## Bi2SSeTe [R3m, #160]
PET-OMat-S+D3(BJ) (machine-learned potential) results
cell volume per atom: 29.0 A^3/atom

## Sr2Cs5Sb3 [I4/mmm, #139]
SevenNet-l3i5 (machine-learned potential) results
cell volume per atom: 50.5 A^3/atom

## MoGeSi [Cmcm, #63]
PBE results
cell volume per atom: 14.5 A^3/atom

## Co6TiGe6 [P6/mmm, #191]
PBE results
cell volume per atom: 13.1 A^3/atom

## HfTa2Si9C12 [P31m]
PBE results
cell volume per atom: 11.6 A^3/atom

## InNiPdSb [Pmn21, #31]
PET-OMat-S (machine-learned potential) results
cell volume per atom: 18.7 A^3/atom

## galena (PbS) [Fm-3m]
PBEsol results
cell volume per atom: 25.6 A^3/atom
observed: volume = 25.91 Å³/atom (150 K, diffraction)

## InGa2AsSb2 [P3m1, #156]
PBEsol results
cell volume per atom: 28.6 A^3/atom

## monteponite (cadmium monoxide)
LDA results
cell volume per atom: 12.7 A^3/atom
observed: volume = 12.94 Å³/atom (diffraction)

## ordered Sn0.5Ge0.5O2 [P21/c, #14]
rigid-ion Morse (force field) results
cell volume per atom: 10.6 A^3/atom

## La3TiO6 [P-62m]
r2SCAN results
cell volume per atom: 20.2 A^3/atom

## PtZrS4 [Imma, #74]
rev-vdW-DF2 results
cell volume per atom: 20.6 A^3/atom

## cesium hydrogen fluoride [I4/mcm, #140]
PBE+D3 results
cell volume per atom: 18.6 A^3/atom

## niobium diarsenide [C2/m, #12]
PET-OMAD-S+D3(BJ) (machine-learned potential) results
cell volume per atom: 17.1 A^3/atom
observed: volume = 18.01 Å³/atom (295 K, diffraction)

## zinc-blende ZnSe [F-43m]
PET-MAD-S 1.6 (machine-learned potential) results
cell volume per atom: 22.7 A^3/atom
observed: volume = 22.76 Å³/atom (diffraction)

## ordered In0.6Ga0.4P [Imm2, #44]
PBE results
cell volume per atom: 24.1 A^3/atom

## FeB-type hafnium monosilicide [Pnma, #62]
PBEsol results
cell volume per atom: 16.7 A^3/atom
observed: volume = 16.97 Å³/atom (diffraction)

## Ta3CN2 [Amm2]
PET-MAD-S 1.6 (machine-learned potential) results
cell volume per atom: 11.7 A^3/atom

## ordered Hf0.5Zr0.5O2 [Pmmn, #59]
revPBE results
cell volume per atom: 11.7 A^3/atom

## zinc-blende InSb [F-43m]
PBEsol results
cell volume per atom: 34.5 A^3/atom
observed: volume = 33.85 Å³/atom (diffraction)

## A-type yttrium sesquioxide [P-3m1, #164]
CHGNet 0.3.0 (machine-learned potential) results
cell volume per atom: 13.9 A^3/atom
observed: Y2O3 (Ia-3): volume = 15.07 Å³/atom (298 K, diffraction)

## ZrHfCN [P3m1, #156]
SevenNet-l3i5 (machine-learned potential) results
cell volume per atom: 12.6 A^3/atom

## ordered ScAl0.25Ga0.75O3 [R3, #146]
SevenNet-l3i5 (machine-learned potential) results
cell volume per atom: 10.8 A^3/atom

## HfNbMo2Co4Si4 [Pm]
SevenNet-l3i5 (machine-learned potential) results
cell volume per atom: 13.2 A^3/atom